At the PET-OMat-S (machine-learned potential) level, Fe5Cu4Pt (P4/mmm, No. 123) shows a wavenumber of the lowest-lying optical phonon at the Brillouin zone centre (negative if imaginary) of 52.52 cm⁻¹.

According to MACE-MPA-0 (machine-learned potential), ScAsSe2Te2 (P-6m2, No. 187) (remark: doubtful: it includes the strain energy of another functional's geometry) has a ΔE_f of -0.55 eV/atom.

According to PET-OMat-S (machine-learned potential), NiAl4 (I4/mmm, No. 139) has a volume of 14.6 Å3/atom.

At the TPSS level, Mg2AsTe2 (P63/mmc, No. 194) shows an electronic density of states near the Fermi level (within about 0.2 eV) of 0.728 states/eV per atom.

At the PBE+D3(BJ) level, WN (I4/mmm) shows a computed energy band gap of 0.00 eV.

According to DFT (r2SCAN), SnMgSiGeN4 (Cm, No. 8) (biaxially strained by +1% in the (001) plane) has an elastic strain energy of 1.846 meV per atom and a mean in-plane stress σ_∥ (positive = tensile) of 2.589 GPa.

According to PBE+D3(BJ), VPtS4 (P2/m) has an electronic density of states near the Fermi level (within about 0.2 eV) of 0.426 states/eV per atom, a spin polarization near E_F of 75.50 % and a max. atomic spin moment m_s of 1.140 Bohr magnetons.

According to PBE+D3, In3As2P (P3m1, No. 156) has a computed energy band gap of 0.00 eV. As measured, In3As2P (alloy, F-43m) has a band gap of 0.7 eV (0 K, transmission edge and photoluminescence).

According to revPBE+D3(BJ), CuPt-ordered GaAs0.5Sb0.5 has a volume of 25.5 Å3/atom.

At the DFT (LDA) level, ordered W0.5Mo0.5O2 (P-6m2, No. 187) (biaxially strained by -2% in the (0001) plane) shows an electron band mass of 0.62 m_e.

According to PBE+D3(BJ), SbVF8 (C2/m, No. 12) has a ΔE_f of -2.41 eV/atom.

At the DFT (PBEsol) level, InBr (Cmcm) (at 4.5 GPa) shows a computed energy band gap of 0.23 eV. Measurements on InBr (Cmcm) find a band gap of 2.13 eV (an indirect exciton gap, at 2 K, by wavelength-modulated absorption, on a single crystal).